## CsCl-type LiAg (Pm-3m)
AM05 results
bulk modulus: 54 GPa

## NaFeSnO4 (Pmc2_1)
PBE+U results
volume: 11.7 Å³/atom

## Ti4Pt3NiGe4 (R3m), +3% biaxial strain in the (0001) plane, other dimensions held
PET-OMat-S (machine-learned potential) results
energy relative to the unstrained cell: 31.37 meV/atom
mean in-plane stress, positive in tension: 8.992 GPa

## CuBiS2 (Pnma), uniaxially strained by +3% along [100]
PBE results
volume: 22.9 Å³/atom
expt.: unstrained CuBiS2 (Pnma): volume = 21.85 Å³/atom (diffraction)

## Au3Ag4In5 (Cm)
PBEsol results
formation energy: -0.09 eV/atom

## Pb4Sn2P2O13 (Imm2)
SevenNet-l3i5 (machine-learned potential) results
formation energy: -1.45 eV/atom

## ordered Ba0.5Sr0.5RuO3 (Amm2), uniaxially strained by -0.5% along [001]
PBEsol results
calculated band gap: 0.00 eV

## WNb2VO8 (Pm), uniaxially strained by +3% along [100]
PET-OMat-S (machine-learned potential) results
remark: doubtful: it relaxed to a cell whose proportions differ from the given one's by over 8%
energy relative to the unstrained cell: 3.806 meV/atom
uniaxial stress, positive in tension: 3.522 GPa

## MoSSe (Cm), external pressure of 2 GPa
LDA results
calculated band gap: 0.50 eV
expt.: MoSSe (Janus 1H monolayer, P3m1): optical gap = 1.75 eV (monolayer, 77 K, photoluminescence)

## ordered BaZr0.5Ti0.5O3 (Amm2), sheared by +1.12% between the [010] and [100] axes
LDA results
calculated band gap: 2.64 eV
expt.: unstrained BaZr0.5Ti0.5O3 (alloy, Pm-3m): band gap = 3.3 eV (diffuse reflectance)

## beta-tin nitride
MACE-MPA-0 (machine-learned potential) results
transverse speed of sound in a polycrystal: 2.528 km/s
elastic Debye temperature: 329.4 K

## titanium dioxide (TiO2) (P3_221)
r2SCAN results
calculated band gap: 3.80 eV
expt.: TiO2 (phase not stated): band gap = 3.0 eV (298 K)

## NaLaTa2O6 (P4/mmm)
SevenNet-l3i5 (machine-learned potential) results
lowest optical phonon at the zone centre (negative if imaginary): 28.00 cm⁻¹

## MgMn4O8 (R-3m)
SevenNet-l3i5 (machine-learned potential) results
volume: 11.8 Å³/atom

## lanthanum copper oxyselenide (LaCuOSe) (P4/nmm), (001) plane strained biaxially by +2%
PBEsol results
static dielectric constant: 22.6

## hexagonal-diamond germanium (P6_3/mmc), sheared by +1.2% between the [11-20] and [0001] axes
PBEsol results
energy relative to the unstrained cell: 0.375 meV/atom
shear stress: 0.434 GPa

## Zr2HfTiO8 (P1), +1% biaxial strain in the (100) plane, other dimensions held
LDA results
mean distance to the nearest neighbour: 2.008 Å
shortest distance from Zr to its first shell of neighbours: 2.042 Å
longest distance from Zr to its first shell of neighbours: 2.237 Å

## Na2BaMgP2O8 (P-3)
PBE results
lowest optical phonon at the zone centre (negative if imaginary): 78.26 cm⁻¹
mean electronic relative permittivity: 2.790
long-wavelength refractive index (mean over directions): 1.670
birefringence (extraordinary less ordinary index): -0.008

## cubic NaTaO3 (Pm-3m), +2% biaxial strain in the (001) plane
PBEsol results
remark: doubtful
hole mass (harmonic mean over directions): 1.642 m_e

## wurtzite zinc telluride (P6_3mc), uniaxially strained by -2% along [0001]
PBE results
calculated band gap: 1.40 eV
expt.: ZnTe (P63mc): band gap = 2.3 eV (nanostructure, micro-photoluminescence of single nanowires at room temperature)

## Al2Te3 (R3)
PBEsol results
remark: without LO-TO splitting
highest zone-center phonon: 393 cm-1

## Na3Cr2FeO6 (C2/m)
r2SCAN results
largest spin moment on one atom: 4.100 μB

## PdZnAl6 (Pmmm)
PET-MAD-S 1.6 (machine-learned potential) results
remark: without LO-TO splitting
highest zone-center phonon: 347 cm-1

## FeCo2CSn (P4/mmm), sheared by +3.38% between the [001] and [110] axes
SevenNet-0 (machine-learned potential) results
energy relative to the unstrained cell: 0.867 meV/atom
shear stress: 0.740 GPa